AuSn2 (space group R-3m), +2.25% shear strain between [11-20] and [0001] by PBEsol => lowest zone-centre optic mode frequency (negative when imaginary) 98.30 cm-1
Ga3Al2PSb4 (space group R3m) by PET-OMAD-S (machine-learned potential) => lowest zone-centre optic mode frequency (negative when imaginary) 32.87 cm-1
cubic Ca6 Ga1 In1 O2 (space group Fm-3m) by r2SCAN => lowest zone-centre optic mode frequency (negative when imaginary) 45.83 cm-1
tetragonal Ag1 C2 K1 (space group P4/mmm) by r2SCAN => lowest zone-centre optic mode frequency (negative when imaginary) 62.78 cm-1
ZnSnCl6 (space group R-3) by PBEsol => lowest zone-centre optic mode frequency (negative when imaginary) 63.05 cm-1
SNF (space group P-421c), at 2 GPa by PET-MAD-S 1.6+D3(BJ) (machine-learned potential) => lowest zone-centre optic mode frequency (negative when imaginary) 64.77 cm-1
hexagonal Ba3 Ca1 (space group P-6m2) by HISS => lowest zone-centre optic mode frequency (negative when imaginary) 18.35 cm-1
Rb2MgCdF6 (space group Fm-3m), +0.75% biaxial strain in the (001) plane by r2SCAN => lowest zone-centre optic mode frequency (negative when imaginary) 84.89 cm-1, mean high-frequency relative permittivity 2.211, directionally averaged long-wavelength refractive index 1.487, birefringence (n<sub>e</sub> − n<sub>o</sub>) -0.001
Li2AgPO4 (space group I-42m) by PBEsol => lowest zone-centre optic mode frequency (negative when imaginary) 83.97 cm-1, mean high-frequency relative permittivity 3.293, average lattice thermal conductivity at 300 K 3.603 W/(m K), lattice thermal conductivity perpendicular to the c axis at 300 K 3.956 W/(m K), lattice thermal conductivity parallel to c (300 K) 2.896 W/(m K), mean κ<sub>lat</sub> of the monoisotopic crystal at T = 300 K 3.629 W/(m K)
monoclinic Cu1 Nb1 O3 (space group C2/m) by r2SCAN => lowest zone-centre optic mode frequency (negative when imaginary) 37.16 cm-1
zinc-blende GaAs (space group F-43m), +1.5% shear strain between [110] and [001] by GFN1-xTB (tight binding) => lowest zone-centre optic mode frequency (negative when imaginary) 210.0 cm-1
Se1 Zn1, +0.75% strain applied along the [110] axis by LDA+U => lowest zone-centre optic mode frequency (negative when imaginary) 217.9 cm-1, mean high-frequency relative permittivity 6.974, directionally averaged long-wavelength refractive index 2.641; vs measured: unstrained Se1 Zn1 (F-43m): electronic permittivity 6.2, refractive index 2.4 (mean value)
tetragonal Ca2 La1 Lu1 (space group P4mm) by PBEsol => lowest zone-centre optic mode frequency (negative when imaginary) 75.94 cm-1
rhombohedral Pb5 S2 Se2 Te1 (space group R3m), +2% strain applied along the [0001] axis by PBEsol => lowest zone-centre optic mode frequency (negative when imaginary) 30.47 cm-1
orthorhombic Ag2 Cu2 La1 Lu1 Zn6 (space group Imm2) by SevenNet-l3i5 (machine-learned potential) => lowest zone-centre optic mode frequency (negative when imaginary) 40.62 cm-1
InAu2Sb (space group Pmmm) by SevenNet-l3i5 (machine-learned potential) => lowest zone-centre optic mode frequency (negative when imaginary) 14.31 cm-1